Crystal & Space group & Case & Theory & Mean atomic volume [A^3/atom] & experimental value \\
\hline
ordered Al$_{0.5}$Ga$_{0.5}$Bi & P4/mmm, tetragonal & - & GGA-PBEsol & 24.5 & - \\
Mo1 Se1 Te1 & P$\bar{6}$m2, hexagonal & - & rev-vdW-DF2 & 22.8 & - \\
Al4 Cu1 Ru1 & P4/mmm, tetragonal & - & MACE-MPA-0 (machine-learned potential) & 16.6 & - \\
Ge1 Si3 Ta1 W1 & Cm, monoclinic & - & PET-MAD-S 1.6 (machine-learned potential) & 14.3 & - \\
Hf1 O6 Sr2 Zr1 & Fm$\bar{3}$m, cubic & - & GGA-PBEsol & 14.0 & - \\
lanthanum gallate & Imma, orthorhombic & -0.8% biaxial strain parallel to (010) & GGA-PBEsol & 11.6 & unstrained LaGaO3 (Pnma): volume = 11.74 Å³/atom (diffraction) \\
C3 Mo2 Ti2 & R3m, rhombohedral & +2% biaxial strain parallel to (0001) & GGA-PBEsol & 11.5 & - \\
Cd2 S2 Se1 Zn1 & I$\bar{4}$m2, tetragonal & - & Stillinger-Weber (force field) & 23.9 & - \\